Simulation summary

| formula | symmetry | case | theory | remark | computed band gap [eV] | expt. |
|---|---|---|---|---|---|---|
| VAsBr | Cmmm, #65 | - | HSE03 | - | 0.0 | - |
| SnSi3 | R3m | - | HSE06@PBE | doubtful: the step to a band edge, which was taken from another method's bands, may not hold here | 0.6 | - |
| TaMoTe4 | P-6m2 | -1.2% biaxial strain in the (0001) plane | rev-vdW-DF2 | - | 0.0 | - |
| Ag-Cu-Ni-Sn compound Ag2Cu3NiSn2 | R3m, #160 | at 4.5 GPa | DFT-PBE | - | 0.0 | - |
| ZrSnS4 | - | sheet, +2.4% uniaxial strain in its plane, at right angles to a shortest lattice vector, other dimensions held | rev-vdW-DF2 | doubtful: the gap is so narrow that the bands may be crossed or inverted | 0.1 | - |
| Ge5Si | Imm2, #44 | +1% biaxial strain in the (001) plane | r2SCAN0 | doubtful: the step to a band edge, which was taken from another method's bands, may not hold here | 1.6 | - |
| SrHfO3 (strontium hafnate) | Pm-3m, #221 | on the lattice of SrTiO3 | r2SCAN0 | - | 6.7 | unstrained SrHfO3 (cubic perovskite, Pm-3m): band gap 6.1 eV |
| ZnGeN2 (zinc germanium nitride) | R3m, #160 | -0.8% biaxial strain in the (0001) plane | PBEsol0 | - | 1.2 | unstrained ZnGeN2 (Pna21): band gap 3.3 eV (approximate value) |
| indium aluminum phosphide InAl3P4 | R3m, #160 | on the lattice of InAl3As4 | DFT-PBE | - | 1.2 | - |
| LuNaH2F2 | R3m, #160 | - | PBE0@PBE | - | 6.4 | - |
| yttrium scandium aluminum nitride Y2Sc2AlN5 | R3m, #160 | - | DFT-PBEsol | doubtful: the gap is so narrow that the bands may be crossed or inverted | 0.1 | - |
| W3MoSe6Te2 | P3m1, #156 | +1.5% biaxial strain in the (0001) plane, other dimensions held | HSE06@PBE | - | 1.0 | - |
| WO3 (tungsten(VI) oxide) | Pm-3m, #221 | -0.5% biaxial strain in the (001) plane | PBE0@PBE | - | 2.8 | unstrained WO3 (P21/c): band gap 2.7 eV (indirect) |
| Pb4P2S5Te2 | R-3m, #166 | - | DFT (LDA) | - | 0.0 | - |
| CO2 (carbon dioxide) | P6222, #180 | - | RPBE | - | 6.2 | - |
| K2TeO3 | P-3 | -1.5% biaxial strain in the (0001) plane | BLYP | - | 3.5 | - |
| La-Ag-Cu-Al compound La2Ag3Cu3Al4 | Amm2, #38 | +0.8% uniaxial strain along [010] | DFT-PBE | - | 0.0 | - |
| CuPt-ordered InAlP2 | R3m, #160 | at 1 GPa | PBE+D3(BJ) | - | 1.4 | Al0.5In0.5P (alloy, F-43m): smallest direct gap 2.69 eV (film, 5 K) |
| Li2GeWO6 | P4/m | on the lattice of Li2PbWO6 | hybrid DFT (HSE06) | - | 2.2 | - |
| GaAl2BP4 | Pm, #6 | +1% biaxial strain in the (001) plane | HSE06@PBE | - | 1.6 | - |
| WS2 (tungsten disulphide) | - | two-dimensional crystal | hybrid DFT (HSE06) | - | 2.5 | - |
| Pt2GeSi | P21/m | +1.5% biaxial strain in the (010) plane | RPBE | - | 0.0 | - |
| titanium niobium nitride Ti2NbN3 | C2/m, #12 | +3.6% shear strain between [010] and [100] | DFT (LDA) | - | 0.0 | - |
| Hf2TiS3Se3 | P3m1, #156 | +1.2% biaxial strain in the (0001) plane | r2SCAN0 | - | 1.7 | - |
| MgZnSSe | Pmm2, #25 | +1% uniaxial strain along [001] | r2SCANh | - | 3.1 | - |
| delta-tungsten mononitride | P-6m2, #187 | -1.5% biaxial strain in the (11-20) plane, other dimensions held | SCAN | - | 0.0 | - |
| SbTiO3 | R3m, #160 | - | AM05 | - | 0.0 | - |
| CdHgSSe | R3m, #160 | -0.5% uniaxial strain along [0001] | hybrid DFT (HSE06) | - | 0.5 | - |
| Sc2O3 (scandia) | R3m, #160 | - | DFT-PBE | - | 3.0 | Sc2O3 (bixbyite, Ia-3): band gap 6.3 eV |
| α-lead orthovanadate | C2, #5 | - | PBE+U | - | 3.1 | - |
| 2H-gallium(III) phosphide | - | +1.5% biaxial strain in the (0001) plane | DFT-PBEsol | - | 1.0 | GaP (wurtzite, P63mc): band gap 2.13 eV (nanostructure, 4 K) |
| HfTeS2 | - | two-dimensional crystal | DFT-PBEsol | - | 0.0 | - |